Crystal	Symmetry	System	Functional	Result	measured
Cs2CaMnF6	#225	-	HSE06	calculated maximum gap around the Fermi energy 5.950 eV; calculated E_LUMO − E_HOMO 5.950 eV; maximum local spin moment 4.502 μB	-
CaFe4Al8	I4/mmm	-	HSE06	near-Fermi-level density of states (DOS, window half-width ≈ 0.4 eV) 0.292 states/eV per atom; spin polarization ratio near the Fermi energy -22.65 %; maximum local spin moment 2.672 μB	ordered moment = 0.714 μB (for Fe, 4 K, neutron powder diffraction)
Ca3Mg2Cu2P4	#164	neutral P-site vacancy (7-fold site), 33-site supercell	PBEsol	calculated maximum gap around the Fermi energy 0.226 eV; calculated E_LUMO − E_HOMO 0.000 eV	-
ZrAgZn2	#123	-	r2SCAN	near-Fermi-level density of states (DOS, window half-width ≈ 0.4 eV) 0.523 states/eV per atom	-